AlHf₂Mn₈Nb (P3m1, trigonal)
functional: r2SCAN
density: 8.49 g cm⁻³
signed distance to the hull of all other phases (positive above): 35 meV/atom
cohesive energy per atom: 4.19 eV per atom
electronic DOS g(E_F): 0.73 per eV per atom

Ba₂O₁₅P₅Rb (Pc, monoclinic)
functional: at 0 K, r2SCAN+rVV10
maximum clamped Pockels coefficient r^S: 0.96 pm/V
largest product of refractive index cubed and clamped Pockels coefficient: 3.9 pm/V
maximum clamped electro-optic figure of merit n³r/ε (ε along the field): 0.57 pm/V

Bi₂OSr₃ (Cmcm, orthorhombic)
functional: r2SCAN+rVV10, with independent particles
imaginary refractive index k of the film at 193 nm: 1.59
film refractive index at 193 nm: 1.17

C₃Ti₂W₂ (C2/m, monoclinic)
functional: Eliashberg theory (on r2SCAN's linear response, with PBEsol's spin-orbit correction)
γ (r2SCAN, with SOC correction if any): 7.39 mJ/(mol K²)
anisotropic Eliashberg Tc with the r2SCAN functional (incl. SOC correction, if any): 0.5 K
λ: 0.40
isotropic Eliashberg T_c: 0.4 K
clean-limit London penetration depth (r2SCAN, with any spin-orbit correction): 60 nm
superconducting coherence length in the clean limit: 1033 nm

BaCaSn (Pnma, orthorhombic)
functional: Boltzmann equation in r2SCAN+rVV10
r2SCAN BTE coherent share of κ_lat at room temperature: 4.22 %
highest-to-lowest directional ratio of lattice thermal conductivity κ_l at room temperature obtained by solving the BTE with r2SCAN force constants: 1.21
300 K lattice thermal conductivity (LTC) in the lowest-κ direction from r2SCAN Boltzmann transport calculations: 1.63 W/m-K
⟨Γ/ω⟩ (phonon BTE, r2SCAN, 300 K): 1.28 %
Tr(κ_L)/3 at room temperature from DFT (r2SCAN) and the Boltzmann transport equation: 1.76 W/m-K

C₂MoU (Pnma, orthorhombic)
functional: r2SCAN, Reuss's bound at 300 K
r2SCAN-calculated K_Reuss at room temperature: 229.2 GPa

spinel Co₃Se₄ (Fd3̄m, cubic)
functional: r2SCAN+rVV10
bulk modulus: 93 GPa

Ca₂MgO₆W (P2₁/c, monoclinic), (111)-oriented surface
functional: r2SCAN
specific surface energy: 1.28 J/m2

α-O₈V₂Zn₃
functional: r2SCAN, at 300 K with vibrations
r2SCAN volume at room temperature including vibrational effects: 11.22 Å^3/atom

Zr3O (R-3c)
functional: r2SCAN
electrical resistivity of a square nanowire 8 nm wide at room temperature (r2SCAN, with any SOC correction): 54.9 μΩ-cm
Drude momentum relaxation time of electrons at room temperature in r2SCAN, with any spin-orbit coupling correction included: 18.7 fs
electrical resistivity due to phonon scattering at 77 K in the Ziman approximation, using r2SCAN with any correction for spin-orbit interaction: 8.18 μΩ-cm
plasma frequency (r2SCAN, with any SOC correction): 2.13 eV
temperature coefficient of the phonon-limited resistivity at room temperature (r2SCAN, with any spin-orbit correction): 0.373 % per K
maximum-to-minimum directional resistivity ratio from r2SCAN with any spin-orbit coupling correction: 2.30

Ba₃Ca₃N₂Sb₂ (P6₃/mmc, hexagonal)
functional: AMSET (on HSE06's bands)
μ_e in the photodiode: 26.3 cm²/Vs
hole mobility in the photodiode: 56.2 cm²/Vs

Ag₄Ga₄Sr₃ (Immm, orthorhombic)
functional: LDA
density: 6.57 g cm⁻³
signed distance to the hull of all other phases (positive above): 22 meV/atom
electronic DOS g(E_F): 0.55 per eV per atom

Se₄Tl₃V (I4̄3m, cubic), (110)-oriented surface
functional: r2SCAN+rVV10
remark: may be polar
specific surface energy: 0.57 J/m2

Ca₂Si₆Sr (C2/m, monoclinic)
functional: r2SCAN
electrical resistivity of a square nanowire 8 nm wide at room temperature (r2SCAN, with any SOC correction): 60.0 μΩ-cm
Drude momentum relaxation time of electrons at room temperature in r2SCAN, with any spin-orbit coupling correction included: 23.4 fs
electrical resistivity due to phonon scattering at 77 K in the Ziman approximation, using r2SCAN with any correction for spin-orbit interaction: 3.03 μΩ-cm
plasma frequency (r2SCAN, with any SOC correction): 2.87 eV
temperature coefficient of the phonon-limited resistivity at room temperature (r2SCAN, with any spin-orbit correction): 0.397 % per K
maximum-to-minimum directional resistivity ratio: 1.67

Cl₂CsKO₈ (R3̄m, rhombohedral)
functional: strained cells' stresses (r2SCAN)
AMSET input longitudinal modulus: 25 GPa

rutile GeO2 (P42/mnm)
functional: HSE06
lattice contribution to the a-axis thermal conductivity at room temperature (HSE06 + BTE): 38.25 W/m-K
HSE06 phonon thermal conductivity in the b direction at room temperature from Boltzmann transport theory: 38.25 W/m-K
lattice thermal cond. κ_latt ∥ c (T = 300 K, HSE06, Boltzmann eq.): 62.70 W/m-K
Λ_50 at room temperature (phonon BTE, HSE06): 63.0 nm
mean phonon thermal conductivity κ_ph at room temperature for isotopically pure material (Boltzmann transport, HSE06): 48.86 W/m-K
four-phonon scattering rate normalized to the total rate for heat-carrying phonons at room temperature (BTE at the HSE06 level): 2.6 %
experimental value: GeO2 (P42/mnm): thermal conductivity 52.9 W/(m K) (film, 1100 nm, along c, 300 K, time-domain thermoreflectance)

AlCo₂Nd₂ (Immm, orthorhombic), gap: HSE06, wavelength: 193, period: 100, width: 30, height: 150
functional: PBEsol, with independent particles
film refractive index at 193 nm: 1.31
imaginary refractive index k of the film at 193 nm: 1.93

BCaO₄Y (Pnma, orthorhombic)
functional: AMSET without the carriers' screening of phonons (r2SCAN's bands fitted to HSE06's, with spin-orbit coupling)
μ_e (AMSET, 900 K): 4 cm²/Vs
peak n-type thermoelectric power factor S²σ at 900 K from AMSET: 1.5 μW/(cm K²)
n-type Seebeck coefficient S (10¹⁹ cm⁻³, 900 K, AMSET): -354 μV K⁻¹
maximum n-type thermoelectric figure of merit at 900 K for an assumed κ_L: 0.12
electron mobility μ_e at 900 K along the second-highest-mobility axis (AMSET): 3 cm²/Vs
electron POP scattering rate at 900 K (undoped crystal): 708.9 per ps

AlAu₄Cu₅ (P1̄, triclinic)
functional: r2SCAN
magnetization M: 0.00 μB per atom

SbSe₇Sn₄ (Cm, monoclinic)
functional: r2SCAN+rVV10
magnetization M: 0.00 μB per atom

F₅GaMg (C2/c, monoclinic)
functional: an optimally tuned hybrid with spin-orbit coupling
calculated band gap E_g: 11.68 eV

rhombohedral In₂O₃
functional: r2SCAN+rVV10
average volume per atom: 12.6 Å^3/atom
experimental value: volume 12.61 Å³/atom (diffraction)

Cd₆La₂Sn₃ (P6̄2m, hexagonal), (101̄0)-oriented surface
functional: r2SCAN
E_vac − E_F: 3.79 eV

CaIr₂P₂ (P3₂21, trigonal), temperature: 600, bands: hse06, doping: 19
functional: Boltzmann transport with scattering in proportion to the density of states (r2SCAN's bands fitted to HSE06's, with spin-orbit coupling)
thermopower at n = 10¹⁹ cm⁻³ and T = 600 K with a scattering rate proportional to the density of states: -417 μV K⁻¹
thermoelectric power for 10¹⁹ holes/cm³ at 600 K in the DOS scattering model: 419 μV K⁻¹